Computed values

brucite Mg(OH)2 (P-3m1) was studied in HSEsol, where its lattice constant a equals 3.122 Å and its lattice constant c equals 4.599 Å. In experiments on it, a = 3.147, c = 4.769 Å (brucite).
Within AM05, MnWO4 (P2/c) is found to have an isotropic shear modulus of 57.3 GPa, an isotropic Young's modulus of 150 GPa, an isotropic Poisson's ratio of 0.305, an elastic constant C11 of 187 GPa, an elastic constant C12 of 81.2 GPa and an elastic constant C13 of 98.8 GPa.
Within rVV10, orthorhombic CsSc(SeO3)2 (Pnma, #62) is found to have a volume of 17.3 Å³/atom. In the lab, it shows a volume of 17.12 Å³/atom (298 K, diffraction).
Within r2SCANh, gamma-Si3N4 (Fd-3m) is found to have a calculated least direct gap of 4.83 eV. In experiments on Si3N4 (Fd-3m), the band gap is 4.8 eV (c (cubic)).
Within PET-OMat, harmonic, on a structure that the potential relaxed and DFT didn't, B4 zinc oxide (remark: without LO-TO splitting) is found to have a highest zone-center phonon of 511 cm-1. Experiment gives ZnO (P63mc) a highest zone-centre phonon of 552 cm⁻¹ (the silent B1 mode, at 10 K, by inelastic neutron scattering, on a single crystal).
Within G0W0@PBE, rhombohedral zinc germanate (Zn2GeO4) (R-3, #148) (r²SCAN-relaxed geometry) is found to have a calculated band gap of 4.56 eV. In experiments on it, the band gap is 4.4 eV (powder, diffuse reflectance).
Within PBE+D3, iseite (Mn2Mo3O8) (remark: D3 may have made this false) is found to have a volume of 11.3 Å³/atom. Experimentally, it has a volume of 11.48 Å³/atom (293 K, diffraction).
beta-gallium(III) oxide was studied in RPBE, where its electronic permittivity equals 4.25. Experiment gives it an electronic permittivity of 3.6 (β).